Computed values

cubic TiPdPtIn (F-43m)
functional: DFT (PBEsol)
remark: without LO-TO splitting
highest optical phonon frequency at Γ: 184 cm^-1

rhombohedral Pb3ZnS2Se2 (R3m), in the Pb3CdS2Se2 lattice
functional: DFT-LDA
remark: without LO-TO splitting
highest optical phonon frequency at Γ: 227 cm^-1

V2In2N (R-3m)
functional: DFT (PBEsol)
remark: doubtful: the cell may not be fully relaxed; without LO-TO splitting
highest optical phonon frequency at Γ: 605 cm^-1

rhombohedral Au3SbSeTe3 (R3m)
functional: MACE-MPA-0 (machine-learned potential)
remark: without LO-TO splitting
highest optical phonon frequency at Γ: 155 cm^-1

tetragonal HfIr2Si2 (I4/mmm)
functional: r2SCAN meta-GGA
remark: without LO-TO splitting
highest optical phonon frequency at Γ: 589 cm^-1

CrB-type ScSi (Cmcm), -1% uniaxial strain along [010]
functional: HSE06 hybrid DFT
remark: without LO-TO splitting
highest optical phonon frequency at Γ: 403 cm^-1

tetragonal ZrCo2Zn (I4/mmm), in the VCo2Zn lattice
functional: r2SCAN meta-GGA
remark: without LO-TO splitting
highest optical phonon frequency at Γ: 305 cm^-1

trigonal YInN2 (P3m1)
functional: PET-OMat-S (machine-learned potential)
remark: without LO-TO splitting
highest optical phonon frequency at Γ: 520 cm^-1

cubic Mg4P6As12S (I-43m)
functional: DFT (PBEsol)
remark: without LO-TO splitting
highest optical phonon frequency at Γ: 413 cm^-1

foordite (SnNb2O6), (001) in-plane biaxial strain of -1.5%
functional: r2SCAN meta-GGA
remark: without LO-TO splitting
highest optical phonon frequency at Γ: 903 cm^-1

trigonal ZrPtSe2Te2 (P3m1), uniaxially strained by +0.75% along [11-20]
functional: rVV10
remark: without LO-TO splitting
highest optical phonon frequency at Γ: 222 cm^-1

tetragonal Fe3Co4Ge (P4/mmm), external pressure of 2 GPa
functional: HSE06 hybrid DFT
remark: without LO-TO splitting
highest optical phonon frequency at Γ: 302 cm^-1

pyrite-type PbO2 (Pa-3)
functional: r2SCAN meta-GGA
remark: without LO-TO splitting
highest optical phonon frequency at Γ: 555 cm^-1
experimental value: PbO2 (P42/mnm): highest zone-centre phonon 653 cm⁻¹ (Raman)

tetragonal CaAgCuSi2 (I-4m2), external pressure of 4.5 GPa
functional: DFT (PBEsol)
remark: without LO-TO splitting
highest optical phonon frequency at Γ: 473 cm^-1

monoclinic K2TeBr3Cl3 (Cm)
functional: HSE06 hybrid DFT
remark: without LO-TO splitting
highest optical phonon frequency at Γ: 265 cm^-1

cubic FeIn (Pm-3m)
functional: DFT (PBEsol)
remark: without LO-TO splitting
highest optical phonon frequency at Γ: 213 cm^-1